Computed values

Task: estimate the PET-MAD-S 1.6 (machine-learned potential) result for PbSn₄Te₅ [I4/mmm] (+3% biaxial strain in the (100) plane, other dimensions held).
Answer: strain energy 15.24 meV per atom and mean in-plane stress (negative in compression) 2.348 GPa

In experiments on RbBr (Fm-3m) at ambient pressure, the optical gap is 6.6 eV (lowest absorption peak).
Q: What does GW (G₀W₀@PBE) give for rock-salt rubidium bromide (at 2 GPa)?
A: The calculated bandgap energy is 6.9 eV.

Experimentally, SiC (P3m1) has a volume of 10.35 Å³/atom (diffraction).
Q: What does r²SCAN give for 14H-silicon carbide?
A: The volume per atom is 10 Å^3/atom.

Q: What does PBE give for ordered Si₁.₅Ge₁.₅N₄ [Pm] (+2.4% biaxial strain in the (001) plane, other dimensions held)?
A: The calculated minimum direct energy gap is 2.682 eV.

Q: What does MACE-MPA-0 (machine-learned potential) give for ordered NiGe₀.₅Si₀.₅ [Pmn2₁]?
A: The ΔHf is -0.4 eV per atom.

Q: What does PBE give for Tl3AsSe2S [Cm] (-1.6% uniaxial strain along [001])?
A: The hole conductivity effective mass (directional harmonic mean) is 0.456 m0, the strain energy is 0.437 meV per atom and the uniaxial normal stress (compression negative) is -0.250 GPa.

Task: estimate the LDA result for Ni₃Si₅P [P3m1] (remark: doubtful: it includes the strain energy of another functional's geometry).
Answer: ΔHf -0.4 eV per atom

Q: What does PET-OMat-S+D3(BJ) (machine-learned potential) give for SnGeSiN₄ [Pm] (+1% uniaxial strain along [100])?
A: The volume per atom is 13 Å^3/atom.

Q: What does PBEsol give for HfCd₂ [P6₃/mmc] (+1% biaxial strain in the (0001) plane)?
A: The strain along the (0001) plane normal is -0.732 %.

Task: estimate the GFN1-xTB (tight binding) result for ordered In₀.₅Ga₀.₅P₀.₅As₀.₅ [P4̄m2] (+0.75% biaxial strain in the (001) plane).
Answer: strain energy 0.669 meV per atom and mean in-plane stress (negative in compression) 0.576 GPa

Task: estimate the r²SCAN result for Mn2Se3O8 [C2/c].
Answer: net magnetization 0.0 Bohr magnetons per atom

Task: estimate the r²SCAN result for SnSi₆C₃ [Cm] (+5.4% shear strain between [100] and [010]).
Answer: calculated bandgap energy 0.0 eV

Q: What does PBE give for chalcopyrite silver indium sulfide [I4̄2d]?
A: The G_VRH is 16.05 GPa, the Hill Young's modulus EH is 43.69 GPa, the elastic tensor component C11 is 64.70 GPa, the elastic tensor component C12 is 45.99 GPa and the elastic tensor component C13 is 46.22 GPa.

Experiment gives MgTe (P63mc) a volume of 33.00 Å³/atom (diffraction).
Task: estimate the MACE-MPA-0 (machine-learned potential) result for rock-salt magnesium telluride.
Answer: volume per atom 27 Å^3/atom

Q: What does Tersoff (force field) give for GeSi3 [Cm] (+1% uniaxial strain along [100])?
A: The volume per atom is 21 Å^3/atom.

Task: estimate the PBE+D3(BJ) result for TaWMo₂Se₈ [Cm] (+1.5% uniaxial strain along [010]) (remark: doubtful).
Answer: N(E) within ~0.4 eV of EF 0.271 states/eV per atom